[r²SCAN] monoclinic ordered NbPdSi0.25Ge0.75 in Pm: theoretical energy band gap = 0.0 eV
[r²SCAN+D3(BJ)] monoclinic TaTe2 in Cm: theoretical energy band gap = 0.0 eV [experimental value: TaTe2 (C2/m): band gap = 0 eV (metallic, no gap)]
[GGA-PBEsol] rhombohedral Ag4Cu(0001) surface in R-3m, 11.4-Å-thick slab: electronic density of states near the Fermi level (within about 0.2 eV) = 0.280 states/eV per atom
[r²SCAN] rhombohedral Sc4Ni2ZnGa(10-10) surface in R-3m, 5.3-Å-thick slab: work function Φ = 3.5 eV
[r²SCAN] triclinic Zr4ZnCdO in P-1: ΔE_f = -0.9 eV/atom
[MS2] rhombohedral Sb4SiSe2S6 in R3m: atomic volume = 26 A^3/atom
[r²SCAN-L] tetragonal Sc2TiRh3(101) surface in P4/mmm, 11.9-Å-thick slab: theoretical energy band gap = 0.0 eV
[GGA-PBEsol] monoclinic AgCuSnTe3 in P21/m, neutral point defect Te_Sn, simulation box of 24 atoms: electronic density of states near the Fermi level (within about 0.4 eV) = 0.461 states/eV per atom